Calculated properties

Calculations on hexagonal CrSi2 (at p = 1.5 GPa) with GW (G0W0@PBE) yield a calculated minimum direct band gap of 0.708 eV. Experiment gives CrSi2 (P6222) at ambient pressure a smallest direct gap of 0.67 eV (optical absorption). With MACE-MPA-0 (machine-learned potential), we obtain for LaRhGe3 in I4mm (+3% biaxial strain in the (110) plane, other dimensions held) an energy relative to the unstrained structure of 24.37 meV atom⁻¹ and a ⟨σ_∥⟩ (tension positive) of 5.957 GPa. Calculations on Ba2BiTaO6 in Fm-3m with TPSS yield a V/N of 16.1 A^3/atom. With DFT (PBE), we obtain for L10 NiFe in P4/mmm a N(E) within ~0.2 eV of E_F of 0.637 states/eV per atom, an average v_F of 4.637 10⁵ m/s, a DOS spin polarization near E_F of -46.50 % and a largest atomic spin magnetic moment of 2.658 μB. In experiments on NiFe (alloy, Fm-3m), the ordered moment is 2.6 μB (for Fe, neutron diffuse scattering). With DFT-LDA, we obtain for 2H-WSe2 in P63/mmc, no. 194 (+1.5% shear deformation between [1-100] and [0001]) a harmonic mean of the directional hole effective masses of 0.837 m_0. Experiment gives WSe2 (monolayer, P63/mmc) a hole mass of 0.45 m_e (monolayer, temperature dependence of Shubnikov-de Haas oscillation amplitude). With DFT (r2SCAN), we obtain for Tl8C4Te2SeS in R3m (-1% biaxial strain in the (11-20) plane) an energy relative to the unstrained structure of 1.098 meV atom⁻¹ and a ⟨σ_∥⟩ (tension positive) of -0.812 GPa. With PBE+D3(BJ), we obtain for rhombohedral TaAsCl in R3m, no. 160 (at p = 2 GPa) a ΔV/V_0 of -3.539 %. Calculations on tetragonal Ca3Ru2O7 in I4/mmm, no. 139 with MACE-MPA-0 (machine-learned potential) yield a lowest optical-branch frequency at the BZ center (negative for an imaginary mode) of -118.6 1/cm.